Vashishta (force field) run on 14H-silicon carbide [P3m1], (101̄0) in-plane biaxial strain of +1.5% finished: volume = 10.5 Å³/atom; vs experiment: unstrained SiC (P3m1): volume = 10.35 Å³/atom (diffraction)